First-principles data

[MACE-MPA-0 (machine-learned potential)] La2LuNi2 (Cmmm, orthorhombic): volume per atom = 24 Å³/atom
[r2SCAN+D3(BJ)] stibnite Sb2S3 (Pnma), +1% uniaxial strain along [001]: volume per atom = 25 Å³/atom; vs experiment: unstrained Sb2S3 (Pnma): volume 24.37 Å³/atom (diffraction)
[AM05] indium pyrosilicate (In2Si2O7) (C2/m, monoclinic): formation energy per atom = -2.3 eV per atom
[BLYP] omega-elemental iron: density of electronic states g(E) within roughly 0.2 eV on either side of the Fermi level = 1.155 states/eV per atom, mean Fermi speed = 2.659 10⁵ m/s, spin polarization near EF = -48.04 %, maximum atom-resolved spin moment = 2.587 μB; vs experiment: Fe (γ (fcc)): ordered moment 0.7 μB (for Fe, precipitates in fcc copper, 1.5-4.6 K, neutron diffraction)
[EAM (force field)] Fe2Pd3Cu (P4/mmm): volume per atom = 13 Å³/atom
[r²SCAN] Sr5Se4Te (Immm), +3.6% uniaxial strain along [001]: lowest q = 0 optical phonon frequency ν_opt (minus sign if imaginary) = 59.15 cm⁻¹, one-third of the trace of the high-frequency dielectric tensor = 4.811, n_avg (long-wavelength limit, mean over directions) = 2.193
[PET-MAD-S 1.6 (machine-learned potential)] CuInAl3GaO8 (R3m, rhombohedral), -0.5% biaxial strain in the (0001) plane (remark: without LO-TO splitting): highest Γ-point phonon frequency = 772 cm⁻¹
[rev-vdW-DF2] SrHgIn2Ge (I4mm, tetragonal), -2.4% biaxial strain in the (110) plane: density of electronic states g(E) within roughly 0.2 eV on either side of the Fermi level = 0.310 states/eV per atom, strain-induced change in total energy = 5.158 meV per atom, average of the two in-plane principal stresses (tension taken as positive) = -1.357 GPa
[PBEsol] SrPtO3 (Cmcm, orthorhombic): average electron effective mass = 1.22 m₀
[PBEsol] NaCdSb (P4/nmm, tetragonal): Voigt–Reuss–Hill shear modulus = 12.55 GPa, Young's modulus (Voigt–Reuss–Hill average) = 33.12 GPa, C11 = 68.42 GPa, C12 = 9.90 GPa, C13 = 17.62 GPa
[HSE06] NbIr3 (Pm-3m, cubic), +3% uniaxial strain along [111], other dimensions held: density of electronic states g(E) within roughly 0.2 eV on either side of the Fermi level = 0.247 states/eV per atom, mean Fermi speed = 7.952 10⁵ m/s, strain-induced change in total energy = 27.93 meV per atom, axial stress under uniaxial loading (tensile positive) = 19.58 GPa
[LDA] Ag3PS4 (I-42m): formation energy per atom = -0.2 eV per atom
[PET-MAD-S 1.6 (machine-learned potential)] Sb2GeS (I-42d): lowest q = 0 optical phonon frequency ν_opt (minus sign if imaginary) = -142.6 cm⁻¹
[HSE06] ordered Ba0.5Sr0.5Mg2Cu2 (Cmmm, orthorhombic): calculated band gap = 0.0 eV
[MS0] Pb2CdSn3S6 (C2/m): formation energy per atom = -0.4 eV per atom
[r²SCAN] Au2HgSnSSe3 (Cm, monoclinic): formation energy per atom = -0.2 eV per atom
[r²SCAN] Mg3Hf3Ni5Pd (Cmm2, orthorhombic): formation energy per atom = -0.4 eV per atom
[N12] ordered Mg0.5Hg0.25Zn0.25Te (Pmm2, orthorhombic) (remark: doubtful): one-third of the trace of the high-frequency dielectric tensor = 8.102, n_avg (long-wavelength limit, mean over directions) = 2.846
[PBEsol] Ag3Al (P63/mmc): volume per atom = 16 Å³/atom
[optPBE-vdW] KCs2P (Fm-3m, cubic): formation energy per atom = -0.2 eV per atom
[HSE06] Ag2PbSiS2Se2 (Fmm2): lowest q = 0 optical phonon frequency ν_opt (minus sign if imaginary) = 27.13 cm⁻¹
[TPSS] Ge2SiC (P-4m2, tetragonal), at 6 GPa: volume per atom = 16 Å³/atom
[mTASK] TiRuNiAl (F-43m, cubic), on the lattice of TiRuRhAl: density of electronic states g(E) within roughly 0.2 eV on either side of the Fermi level = 0.376 states/eV per atom, mean Fermi speed = 3.918 10⁵ m/s, spin polarization near EF = 50.99 %, maximum atom-resolved spin moment = 0.668 μB
[r²SCAN] Mg2Cd2Te3S (Cm): average electron effective mass = 0.18 m₀
[LDA] WRu2Si (P4/mmm, tetragonal) (remark: without LO-TO splitting): highest Γ-point phonon frequency = 358 cm⁻¹
[PBEsol] Sn2CdS2Se (P3m1, trigonal): formation energy per atom = -0.5 eV per atom
[PBEsol] CsHgInBr6 (P312, trigonal): lowest q = 0 optical phonon frequency ν_opt (minus sign if imaginary) = 26.21 cm⁻¹, one-third of the trace of the high-frequency dielectric tensor = 3.442, n_avg (long-wavelength limit, mean over directions) = 1.855
[DD-PBE0] SrHOBr (P63mc): calculated smallest valence-to-conduction band gap at the same k-point = 7.251 eV
[PBEsol] CaBi2HfO6 (R3, rhombohedral): lowest q = 0 optical phonon frequency ν_opt (minus sign if imaginary) = 73.92 cm⁻¹, one-third of the trace of the high-frequency dielectric tensor = 5.648, n_avg (long-wavelength limit, mean over directions) = 2.377, linear birefringence (e-ray index minus o-ray index) = -0.070
[vdW-DF-C09] PtAl3 (Pmmn, orthorhombic): density of electronic states g(E) within roughly 0.2 eV on either side of the Fermi level = 0.410 states/eV per atom
[PET-OMat-S+D3(BJ) (machine-learned potential)] Rb2PdS2 (Immm, orthorhombic): formation energy per atom = -1.0 eV per atom
[r2SCAN+D3(BJ)] ordered Bi2Te0.75S2.25 (Pm, monoclinic): reciprocal of the direction-averaged inverse hole effective mass = 0.534 m₀, highest Γ-point phonon frequency of the simulation cell = 290.7 cm⁻¹